Computed values

Crystal & Symmetry & Case & Functional & Remark & Result & measured \\
\hline
Ti2Ge3 & No. 64 & (101) facet & DFT (r2SCAN) & - & work function 4.5 eV & - \\
Mg4In5Ga & P-1 & - & linear response in r2SCAN & - & electron-phonon coupling λ 0.61 & - \\
Zr4Sr3BaO12 & No. 6 & - & DFT (r2SCAN) & without LO-TO splitting & highest zone-center phonon 791 cm⁻¹ & - \\
Al2CuAgO4 & No. 187 & - & DFT (r2SCAN) & - & electronic permittivity by r2SCAN 5.30 & - \\
CuK2As & No. 63 & - & HSEsol & - & electronic permittivity 5.61; lowest optical vibration at Γ 68 cm⁻¹; highest vibration at Γ, with the longitudinal shift 291 cm⁻¹ & - \\
HfTlTe2 & No. 166 & - & DFT (r2SCAN) & - & magnetic moment 0.0 μB per atom & - \\
Bi2Li4O5 & No. 2 & - & DFT (r2SCAN) & - & formation energy -1.7 eV per atom & - \\
MgMn2(PO4)2 & P21/c & - & r2SCAN+U & - & largest atomic moment 4.21 μB; magnetisation 0.00 T; lead of parallel spins over the best other order -13 meV per magnetic atom & - \\
ordered Hg0.2Cd0.8O & No. 87 & - & DFT (r2SCAN) & - & density 9.12 g/cm³; energy above competing phases 46 meV/atom; cohesive energy 2.94 eV/atom; states at Fermi level 0.07 per eV per atom & - \\
Zr5Sb3O & No. 193 & - & the Boltzmann equation for a metal (r2SCAN, scaled by Ziman's formula, with PBEsol's spin-orbit correction) & - & phonon-limited resistivity at 77 K by Ziman's formula in r2SCAN, with any correction for spin-orbit coupling 20.43 μΩ cm & - \\
CoLi8O6 & No. 185 & - & r2SCAN+U & - & formation energy -1.9 eV per atom & - \\
SnCsSe3 & No. 2 & - & AMSET without the carriers' screening of phonons (r2SCAN's bands fitted to HSE06's, with spin-orbit coupling) & - & share of polar phonons in the pure crystal's scattering of holes at 900 K 95 %; ratio of the best axis's peak power factor with holes at 900 K by AMSET to the worst axis's at that doping 3.2; peak power factor with holes at 900 K by AMSET along the best axis 2.7 μW/(cm K²); conductivity with 10¹⁹ holes per cm³ at 900 K by AMSET 1 S/cm; mobility with 10¹⁹ holes per cm³ at 900 K by AMSET 0.0 cm²/(V s) & - \\
TiTaSbO6 & P-1 & - & DFT (r2SCAN) & - & magnetic moment 0.0 μB per atom & - \\
Y2SrS4 & No. 62 & - & DFT (r2SCAN) & - & volume 25 Å³ per atom & - \\
BiSc2Te & No. 57 & - & anisotropic Eliashberg theory in r2SCAN & - & superconducting temperature by anisotropic Eliashberg theory in r2SCAN 0.0 K & - \\
stannite Ag2CdGeSe4 & I-42m & - & hybrid DFT (HSE06) & - & lattice thermal conductivity in its best direction at 300 K by the Boltzmann equation in HSE06 0.95 W/(m K); rise in the lattice thermal conductivity in HSE06 at 300 K with one isotope of each element 0.9 % & - \\
cubic trihafnium tetranitride & No. 220 & - & hybrid DFT (HSE06) & - & calculated least direct gap 1.95 eV & band gap 1.8 eV (at an unstated temperature, by x-ray absorption and emission) \\
In2ZnGeN4 & No. 121 & (110) facet & DFT (r2SCAN) & - & surface energy 1.7 J/m² & - \\
GaZnLuO4 & No. 10 & (001) facet & DFT (r2SCAN) & - & ionization energy 6.7 eV & - \\
La4SrSi3O13 & No. 173 & - & r2SCAN with the gap of HSE06, with independent particles & - & highest principal long-wave refractive index 1.82; energy of the single oscillator that stands for its dispersion 11.6 eV & - \\
Zn2SrO3 & No. 19 & - & DFT (r2SCAN) & - & density 4.81 g/cm³; energy above competing phases 142 meV/atom; cohesive energy 4.16 eV/atom & - \\
RhLa3Se2 & No. 71 & - & DFT (r2SCAN) & - & density 6.62 g/cm³; energy above competing phases 40 meV/atom; cohesive energy 5.45 eV/atom; states at Fermi level 0.83 per eV per atom & - \\
Bi2Pd3S2 & No. 199 & - & r2SCAN+rVV10 & - & shear modulus 17 GPa; Young's modulus 47 GPa & - \\
LiTa2Se4 & Pnnm & - & r2SCAN+rVV10 & - & shear modulus 38 GPa; Young's modulus 94 GPa & - \\